DFT results

Bi3SbS2Te4 (Cm) was studied in PET-OMat-S (machine-learned potential) (remark: doubtful: it relaxed to a cell whose proportions differ from the given one's by over 8%), where its average volume per atom equals 35.0 Å³ per atom. Within PBE, L10 NiFe (P4/mmm) is found to have an average volume per atom of 11.3 Å³ per atom. In the lab, it shows a volume of 11.49 Å³/atom (diffraction). Within PBE, Nb2V2CN3 (Cm) ([001] axis strained uniaxially by -2%) is found to have an average volume per atom of 10.0 Å³ per atom. Within r2SCAN, Ba3Ti2SnO9 (Cmmm) (+1.2% uniaxial strain along [100]) is found to have an average volume per atom of 13.3 Å³ per atom. B2 ErZn (Pm-3m) (-1% uniaxial strain along [110]) was studied in PBEsol, where its average volume per atom equals 21.4 Å³ per atom. SnO2 (P42/nmc) was studied in SevenNet-0 (machine-learned potential), where its average volume per atom equals 12.0 Å³ per atom. Measurements on SnO2 (P42/mnm) find a volume of 11.92 Å³/atom (diffraction). Within PBE, Al2TaNbO8 (Cm) (biaxially strained by -3% in the (001) plane) is found to have an average volume per atom of 12.0 Å³ per atom. GeSi2O6 (C2) (biaxially strained by +1% in the (001) plane) was studied in PBEsol, where its average volume per atom equals 13.3 Å³ per atom. SnSi2CGe2 (Imm2) was studied in PBEsol, where its average volume per atom equals 19.0 Å³ per atom. K3Cl2Br (P-6m2) was studied in PBE, where its average volume per atom equals 34.3 Å³ per atom. MnPS3 (C2/m) (biaxially strained by +1% in the (001) plane) was studied in rev-vdW-DF2, where its average volume per atom equals 20.2 Å³ per atom. Within vdW-DF-C09, TaNb2AsO10 (Pm) is found to have an average volume per atom of 13.5 Å³ per atom.